1. Y2IrNi in No. 38: r2SCAN+rVV10 mean density of states in a window of roughly ±0.2 eV centred on EF 0.603 states/eV per atom, Fermi-surface average of vF 4.059 10⁵ m/s
2. ZrPdAs in No. 157: r2SCAN meta-GGA unit cell dimension a 6.727 Å, lattice parameter c 3.968 Å
3. AlB2-type MnB2, Mg incorporated on the Mn sublattice, substitution level 1/8: rVV10 mean density of states in a window of roughly ±0.4 eV centred on EF 0.308 states/eV per atom, electron spin polarization in an energy window around EF 10.58 %, net magnetic moment of the simulation cell (spin only) 3.698 μB, highest spin moment of any atom 2.606 μB
4. ScCu4In3O8 in No. 10, neutral Sc-on-Cu antisite (site 2 of 2), 32-site supercell: revPBE0 theoretical widest DOS gap near the Fermi level EF 1.815 eV, theoretical energy gap between occupied and unoccupied states 0.998 eV
5. VCoSi in R-3m: r2SCAN meta-GGA average volume per atom 13.3 A^3/atom [measured: VCoSi (Pnma): volume = 12.23 Å³/atom (293 K, diffraction)]
6. PdS in No. 131, Se incorporated on the S sublattice, doped with 6.25% selenium: HSE06 hybrid DFT theoretical widest DOS gap near the Fermi level EF 0.995 eV, theoretical energy gap between occupied and unoccupied states 0.995 eV [measured: PdS (P42/m): band gap = 1.6 eV (approximate, n-type)]
7. TaNi6Ga in No. 123: SevenNet-0 (machine-learned potential) average volume per atom 11.8 A^3/atom
8. CaCu2AlS4 in No. 121: r2SCAN meta-GGA unit cell dimension a 6.311 Å, lattice parameter c 7.549 Å
9. RbCrSe2 in No. 160: r2SCAN meta-GGA net spin moment 0.75 μB/atom
10. FrNa2P in No. 59, neutral Na interstitial, 32-site supercell, all Δμ = 0 relative to the elemental phases: DFT (PBEsol) formation enthalpy 1.14 eV
11. CaPbO3 in No. 62, (100)-oriented surface, 8.9 Å thick layer: r2SCAN+rVV10 ionization energy 6.44 eV
12. CaH2CdO2Cl2 in P3m1: HSE06 hybrid DFT unit cell dimension a 3.767 Å, lattice parameter c 10.32 Å
13. AuCuIn4 in No. 123, (101)-oriented surface, 3.7 Å thick layer: WC mean density of states in a window of roughly ±0.2 eV centred on EF 0.423 states/eV per atom
14. MnFe3Co in No. 65: DFT (PBEsol) (remark: without LO-TO splitting) highest Γ-point phonon frequency 333 1/cm
15. Ti3Ni4 in R-3, Pt substituting for Ti, 1 in 12: r2SCAN meta-GGA unit cell dimension a 11.15 Å, lattice parameter c 5.010 Å, average distance from the impurity site to the 10 nearest atoms 2.673 Å, per-atom volume change ΔV/V0 -0.594 %
16. Ga2Si2O7 in No. 12, neutral H at an interstitial site, 33-site supercell: r2SCAN meta-GGA maximum atomic displacement in the host lattice 0.892 Å
17. CrSnO2 in P63/mmc, neutral Sn-on-Cr antisite, 32-atom cell, from the pure elements: DFT-LDA (remark: doubtful: it includes the strain energy of another functional's geometry) formation enthalpy 1.56 eV
18. Hf6ZrNbN8 in No. 156: DFT (PBEsol) mean density of states in a window of roughly ±0.4 eV centred on EF 0.260 states/eV per atom
19. Ru2Ir3Zn in No. 123, (110)-oriented surface, 11.5 Å thick layer: vdW-DF3-opt1 E_vac − EF 5.39 eV
20. CaTaIr in No. 129, (101)-oriented surface, 7.5 Å thick layer: r2SCAN meta-GGA surface energy per unit area 1.62 J m-2
21. Zn4SnGeSi2As8 in No. 1: MS1 (remark: doubtful: it includes the strain energy of another functional's geometry) Zn2GeSiAs4–Zn2SnSiAs4 mixing energy (P1 endmembers as reference) 11.91 meV atom⁻¹
22. MgPt5Al2 in No. 139, (100)-oriented surface, 4.0 Å thick layer: r2SCAN meta-GGA E_vac − EF 4.66 eV
23. Zr6SiGe5 in No. 5: PET-OMAD-S (machine-learned potential) formation energy from the elements -0.93 eV atom⁻¹
24. MgHfZrZn in No. 99, (110)-oriented surface, 8.7 Å thick layer: BLYP mean density of states in a window of roughly ±0.2 eV centred on EF 0.916 states/eV per atom